Simulation summary

| compound | symmetry | case | theory | result | experimental value |
|---|---|---|---|---|---|
| PN₃S₂Cl₄ | No. 1 | - | r2SCAN+D4 | ΔHf -0.15 eV atom⁻¹ | - |
| Ra2ReTcO6 | Fm-3m | - | DFT-r2SCAN | computed direct band gap 1.00 eV | - |
| Re3AsS3 | R-3 | - | DFT-r2SCAN | modulus of rigidity (G) 44.9 GPa; Young's modulus E 108 GPa | - |
| Na₂WF₆ | No. 139 | - | DFT-r2SCAN | computed direct band gap 0.78 eV | - |
| BaPt₂Cu₃ | No. 191 | - | DFT-r2SCAN | V/N 17.9 Å³/atom | - |
| RbICl2 | Pa-3 | - | DFT-r2SCAN | bulk modulus B0 10 GPa | - |
| Li₂Th₂Co₁₅ | No. 166 | - | DFT-r2SCAN | net spin moment 1.23 μB/atom | - |
| TiNbNi₆ | No. 194 | - | DFT-r2SCAN | ΔHf -0.33 eV atom⁻¹ | - |
| RbPdAuCl4 | P21/c | - | DFT-r2SCAN | ΔHf -1.03 eV atom⁻¹ | - |
| Li3CuFe2O6 | C2/m | - | r2SCAN+U | theoretical density 4.51 g/cm³; energy above the lowest-energy combination of other phases 28 meV atom⁻¹ | - |
| La₃LuO₄Cl₄ | No. 107 | - | DFT-HSE06 | computed band gap Eg 5.88 eV | - |
| VSbO₄ | No. 109 | - | r2SCAN+U | ΔHf -2.09 eV atom⁻¹ | - |
| Ni₆PdPt | No. 187 | - | DFT-PBE | ΔHf 0.00 eV atom⁻¹ | - |
| Sr₂HgP₂ | No. 139 | - | DFT-HSE06 | computed direct band gap 1.73 eV | - |
| Bi₄S₃ | No. 160 | - | r2SCAN+rVV10 | V/N 31.0 Å³/atom | Bi4S3 (R-3m): volume 27.83 Å³/atom (diffraction) |
| KPtF5 | C2/m | no spin | DFT-r2SCAN | computed band gap Eg 0.82 eV | - |